formula  symmetry  system  theory  remark  result  measured
SrHg2 intermetallic  No. 74  c > b > a  DFT-r2SCAN  -  lattice constant a 5.035 Å; lattice constant b 7.821 Å; lattice constant c 8.698 Å  a = 4.934, b = 7.697, c = 8.472 Å (diffraction, on the paper's own axes)
a free-standing (010) film of 6 cation layers cut from polar orthorhombic (Pca21) Hf0.5Zr0.5O2  -  polar axis c, Hf and Zr in alternate planes, at +1.5% biaxial strain, bare  r2SCAN+rVV10  not checked against measurements; it may have no barrier to the lower form; only metastable  mean cation Bader charge in cation layer 1 (counted from the surface, mean of both faces) 2.57 e; mean cation Bader charge in cation layer 2 (counted from the surface, mean of both faces) 2.66 e; mean cation Bader charge in cation layer 3 (counted from the surface, mean of both faces) 2.68 e  -
CH3C(C)C(CH)CH2/Ru(10-15) adsorption system  -  -  rev-vdW-DF2  -  shortest bond from adsorbate C to surface Ru 2.06 Å; shortest bond from adsorbate H to surface Ru 1.75 Å; longest C-C bond length within the adsorbate 1.51 Å; C-H bond length within the adsorbate 1.28 Å  -
dissociative electron attachment to gas-phase ZrH2F2 yielding ZrH2F⁻ + F  -  -  PBE0-D3(BJ)//ωB97X-D3(BJ)  not checked against measurements; a ground state's spin is unsure  thermochemical threshold energy at 0 K 5.95 eV  -
aqueous half-reaction [Co(OH)4(H2O)2]⁻ + H⁺ + e⁻ ⇌ [Co(OH)3(H2O)]⁻ + 2 H2O  -  -  ωB97M-V/SMD//B3LYP-D4 with no outer waters  this method missed its lab check; the method's mean absolute error on like measurements is 0.49 V  standard reduction potential vs SHE 1.71 V  -
F-terminated β-Ga2O3(010) (11.6 F/nm²)  -  ligand transfer F* + Si(CH3)4 → CH3* + SiF(CH3)3, which hands CH3 to a top Ga atom (originally bonded to 3 F and 2 O), lateral cell area of 1.37 nm²  rev-vdW-DF2//r2SCAN+rVV10  r2SCAN+rVV10 missed its lab check on barriers; a lower path may exist; the surface is metastable, as it has a lower form  activation barrier (from the adsorbed state) 0.51 eV; transition-state energy (relative to the separated reactants) -0.08 eV; reverse barrier (from the adsorbed products) 1.29 eV  -
asymmetric 61.9° grain boundary (1 -5 5)/(-7 -1 1) (Σ17) in fcc Ag  -  -  LAK + Landauer transport  the same calculation in r2SCAN missed its lab check  specific resistance 0.145 fΩ m²; mean electron reflection probability (incident from the (1 -5 5) grain) 13.2 %; mean electron reflection probability (incident from the (-7 -1 1) grain) 9.62 %; Landauer conductance per area 0.7853 ×10¹⁵ S/m²  -
bare TiN(100)  -  MoO2Cl2 adsorbed on a full inhibitor layer of butyltrihydroxysilane (bound by Si(nBu)(OH)3 → SiC4H11O3* + ½ H2; 5.6 per nm²), less one molecule per cell,, 1.78 nm² cell  transition-state theory on rev-vdW-DF2//r2SCAN+rVV10  not checked against measurements; it binds more strongly between the inhibitors; with estimated vibrations  log10 of the rate constant of molecular desorption in s⁻¹ (250 °C) 12.4  -